Calculated properties

Sc2TeS (P6_3/mmc), using the Y2TeS cell parameters | DFT (r2SCAN) (remark: doubtful) | phonon-limited resistivity at 300 K: 94 μΩ cm
Y2CO (R-3m) | hybrid DFT (HSE06) | volume: 15 Å³/atom
In2Al2AsBi3 (P3m1), using the In2Al2AsSb3 cell parameters | LC-ωPBE | calculated band gap: 4.0 eV
Rb2Sc2F4BrCl3 (I4mm) | DFT (r2SCAN) | formation energy: -3.2 eV/atom
K2LiBi intermetallic (Cmcm) | MACE-MPA-0 (machine-learned potential) | bulk modulus: 12 GPa
GaGeSb2 (R-3m) | PET-OMat-S (machine-learned potential) | elastic constant C44: 30.71 GPa | Poisson's ratio (Hill average): 0.377 | longitudinal speed of sound in a polycrystal: 3.677 km/s | transverse speed of sound in a polycrystal: 1.635 km/s | elastic Debye temperature: 188.8 K
Ti3Cu2Al3 (P3m1) | DFT (r2SCAN) | volume: 16 Å³/atom
Sb2SeSTe (Cc) | DFT-PBEsol | bulk modulus: 16 GPa
RbNbO3 (rubidium niobium oxide) (R3m), using the KNbO3 cell parameters | DFT (r2SCAN) | calculated band gap: 2.7 eV
Lu3Zr2N4 (lutetium zirconium nitride) (P-3m1) | PET-OMAD-S (machine-learned potential) | elastic constant C44: 94.66 GPa | Poisson's ratio (Hill average): 0.246
HgZnS2 (mercury zinc sulfide) (P3m1) | PET-OMAD-S (machine-learned potential) | bulk modulus: 65 GPa
HfRh2Cu intermetallic (P4/mmm) | SCAN (remark: doubtful: it includes the strain energy of another functional's geometry) | formation energy: -0.7 eV/atom
Pb6HfO8 (Fm-3m) | r2SCAN+rVV10 | mean electron effective mass: 0.08 m_e
Ag2ScSn intermetallic (P4/mmm) | DFT (r2SCAN) | phonon-limited resistivity at 300 K: 16 μΩ cm
AgCuTl2S4 (silver copper thallium sulfide) (I-42m) | mTASK | calculated band gap: 0.0 eV
CaCo2P2 (calcium cobalt phosphide) (I4/mmm) | PET-OMat-S (machine-learned potential) (remark: without LO-TO splitting) | highest zone-center phonon frequency: 358 cm-1
HgCu4 (I4/m) | DFT (r2SCAN) (remark: without LO-TO splitting) | highest zone-center phonon frequency: 197 cm-1
CaMgAl2 intermetallic (Fm-3m) | DFT (r2SCAN) | density: 2.273 g/cm³ | mean distance to the nearest neighbour: 3.039 Å | lattice constant a: 7.019 Å | mean distance from the Al site to its 8 nearest neighbours: 3.039 Å
CdZn2In2O6 (cadmium zinc indium oxide) (R3m) | Hartree-Fock (remark: without LO-TO splitting) | highest zone-center phonon frequency: 695 cm-1
Sc2SiS (R-3m) | hybrid DFT (HSE06) (remark: without LO-TO splitting) | highest zone-center phonon frequency: 380 cm-1
ZnPbF6 (R-3) | hybrid DFT (HSE06) (remark: doubtful: it includes the strain energy of another functional's geometry) | formation energy: -2.2 eV/atom
PdSn2 intermetallic (Pnnm) | hybrid DFT (HSE06) | volume: 22 Å³/atom; vs observed: PdSn2 (I41/acd): volume 21.37 Å³/atom (diffraction)
TaV3WRu intermetallic (Imm2) | r2SCAN+SOC | density of states within about 0.4 eV of the Fermi level: 0.664 states/eV per atom | energy of mixing from Ta4WRu and V4WRu in the P4/mmm structure: 37.82 meV/atom
Mn3Al intermetallic (Fm-3m) | DFT-PBEsol (remark: not the ground state) | density of states within about 0.2 eV of the Fermi level: 1.401 states/eV per atom | mean Fermi velocity: 1.850 10⁵ m/s | spin polarisation near the Fermi level: 23.32 % | largest spin moment on one atom: 0.623 μB
BaBe2Sb2 (I4/mmm) | hybrid DFT (HSE06) (remark: doubtful: it includes the strain energy of another functional's geometry) | formation energy: -0.4 eV/atom
HfAgCu4 (F-43m) | hybrid DFT (HSE06) | volume: 14 Å³/atom
LaCuO2 (P63/mmc) | DFT (r2SCAN) (remark: doubtful: two programs disagree under PBEsol) | mean lattice thermal conductivity at 300 K: 12.18 W/(m K) | lattice thermal conductivity across the c axis at 300 K: 11.72 W/(m K) | lattice thermal conductivity along the c axis at 300 K: 13.09 W/(m K) | mean lattice thermal conductivity at 300 K with a single isotope of each element: 12.22 W/(m K)
Hf2Si (hafnium silicide) (I4/mcm), +1.2% (001) biaxial strain | BEEF-vdW | density of states within about 0.2 eV of the Fermi level: 0.379 states/eV per atom | energy relative to the unstrained cell: 5.036 meV/atom | mean in-plane stress, positive in tension: 3.623 GPa
Sc3CoAu2 intermetallic (P4/mmm) | DFT (r2SCAN) (remark: without LO-TO splitting) | highest zone-center phonon frequency: 260 cm-1
PdSbAs (Pmn2_1) | DFT-PBEsol | lowest optical phonon at the zone centre (negative if imaginary): 78.83 cm⁻¹
Si4C3Ge (P-43m) | MS2 | volume: 13 Å³/atom
CdHgS2 (I-42d), +1% biaxial strain in the (100) plane | Stillinger-Weber (force field) | lowest optical phonon at the zone centre (negative if imaginary): 88.36 cm⁻¹